## NiZr4N5 (space group I4/m)
PET-OMat-S (machine-learned potential) results
volume: 12 Å³/atom

## ZrPdCuIn (space group P-43m)
DFT (r2SCAN) results
volume: 17 Å³/atom

## Ag2CuSnTe4 (space group Ama2)
DFT (r2SCAN) results
volume: 31 Å³/atom

## SiO2 (space group P6322), under uniaxial strain of -0.8% in the [0001] direction
hybrid DFT (HSE06) results
volume: 16 Å³/atom
experiment: unstrained SiO2 (P3221): volume = 12.56 Å³/atom (diffraction)

## Pb3Zn2Te5 (space group Cm)
PET-OMat-S (machine-learned potential) results
remark: doubtful: it relaxed to a cell whose proportions differ from the given one's by over 8%
volume: 36 Å³/atom

## Y3CuSnSe7 (space group P63)
MACE-MPA-0 (machine-learned potential) results
volume: 25 Å³/atom

## SrCa2MoN4 (space group Pmn21), at 4 GPa
N12 results
volume: 14 Å³/atom

## Au2CdGeS4 (space group I-42m)
PET-MAD-S 1.6 (machine-learned potential) results
volume: 23 Å³/atom

## ordered Ga0.25In0.75As0.5Sb0.5 (space group Pm)
rev-vdW-DF2 results
volume: 31 Å³/atom

## LaAuGe (space group P63/mmc)
MACE-MPA-0 (machine-learned potential) results
volume: 25 Å³/atom
experiment: LaAuGe (P63mc): volume = 23.45 Å³/atom (diffraction)

## Li6PO5Cl (space group F-43m)
DFT (r2SCAN) results
volume: 11 Å³/atom

## C12H16Cl2AuN4O2 (space group P-1)
r2SCAN+D4 results
volume: 10 Å³/atom

## KUCuTe3 (space group Cmcm)
DFT (PBEsol) results
volume: 31 Å³/atom

## ordered Zn0.75Hg0.25S0.25Se0.75 (space group Pm)
DFT-LDA results
volume: 23 Å³/atom

## Zr4TaN4 (space group I4/m), biaxial ε_∥ = +3%, (001) plane
DFT (r2SCAN) results
volume: 14 Å³/atom

## C16H8N2 (space group P-1), at 1.5 GPa
PET-MAD-S 1.6+D3(BJ) (machine-learned potential) results
volume: 9 Å³/atom
experiment: C16H8N2 (P-1) at ambient pressure: volume = 10.38 Å³/atom (103 K, diffraction)

## C12H10Cl2ZnN2O4 (space group P-1), +1.5% uniaxial strain along [100]
r2SCAN+D3(BJ) results
volume: 10 Å³/atom

## C18H10Cl2O2S2 (space group P-1), at 1.5 GPa
PET-OMAD-S+D3(BJ) (machine-learned potential) results
volume: 10 Å³/atom
experiment: C18H10Cl2O2S2 (P-1) at ambient pressure: volume = 11.20 Å³/atom (130 K, diffraction)

## LiVPtHg (space group F-43m)
DFT (PBEsol) results
volume: 15 Å³/atom

## Zr5In3 (space group Cmmm)
PET-OMAD-S (machine-learned potential) results
volume: 21 Å³/atom

## CoPt (space group P-3m1), biaxial ε_∥ = +0.5%, (0001) plane
EAM (force field) results
volume: 13 Å³/atom
experiment: unstrained CoPt (P4/mmm): volume = 13.34 Å³/atom (diffraction)

## Y3Cu3AlIn2 (space group Amm2), Amm2 order with 67% unlike pairs
MACE-MPA-0 (machine-learned potential) results
volume: 21 Å³/atom

## Hf2IrPdSi2 (space group Pmn21)
DFT (PBEsol) results
volume: 16 Å³/atom

## ordered GaSe0.75S0.25 (space group P63mc), at 6 GPa
r2SCAN+D3(BJ) results
volume: 21 Å³/atom

## MgPb2SnTe3S (space group Pm)
DFT (PBEsol) results
volume: 29 Å³/atom

## PtO2F (space group C2221)
DFT (PBEsol) results
remark: doubtful
volume: 14 Å³/atom

## C6H8N2Se2 (space group P21/c)
rVV10 results
volume: 11 Å³/atom

## HgGaSbSe (space group R3m)
SevenNet-l3i5 (machine-learned potential) results
volume: 30 Å³/atom

## La2NSeF (space group C2/m)
DFT (r2SCAN) results
volume: 22 Å³/atom

## AuAgSn4 (space group P4/mmm)
PET-OMat-S (machine-learned potential) results
volume: 26 Å³/atom

## RbAlAsH (space group P63mc)
MACE-MPA-0+D3(BJ) (machine-learned potential) results
volume: 23 Å³/atom

## MgTi2B6 (space group P6/mmm)
PET-MAD-S 1.6 (machine-learned potential) results
volume: 9 Å³/atom